Simulation summary

At the DFT (PBE) level, orthorhombic Co₈P₅Sr (Pmmn) shows an atomic volume of 12.3 Å3/atom. According to MACE-MPA-0+D3(BJ) (machine-learned potential), monoclinic Al₂Ga₂PSb₃ (Pm) (+0.75% isotropic strain within the (001) plane) has an atomic volume of 26.7 Å3/atom. At the PET-OMAD-S (machine-learned potential) level, monoclinic Ba₂LaO₆Ta (C2/m) (-1% isotropic strain within the (001) plane) shows an atomic volume of 16.0 Å3/atom. According to PET-MAD-S 1.6 (machine-learned potential), Ge2Si (C2/m) (-0.5% biaxial strain in the (001) plane) has an atomic volume of 21.7 Å3/atom. According to DFT (PBEsol), Bi2O2Se (I4/mmm) (-1.6% biaxial strain in the (001) plane) has an atomic volume of 17.9 Å3/atom. Measurements on unstrained Bi2O2Se (I4/mmm) find a volume of 18.49 Å³/atom (diffraction). At the MACE-MPA-0 (machine-learned potential) level, BaCaTi2O6 (P4/mmm) (+2.25% uniaxial strain along [100]) shows an atomic volume of 12.6 Å3/atom. According to DFT (PBEsol), 4H-germanium (P6₃/mmc) (+4.5% isotropic strain within the (0001) plane) has an atomic volume of 24.5 Å3/atom. In the lab, unstrained Ge (Fd-3m) shows a volume of 22.64 Å³/atom (298 K, diffraction). At the DFT (PBEsol) level, orthorhombic Nb₃W₂ (Fmmm) (-1% isotropic strain within the (001) plane) shows an atomic volume of 16.5 Å3/atom.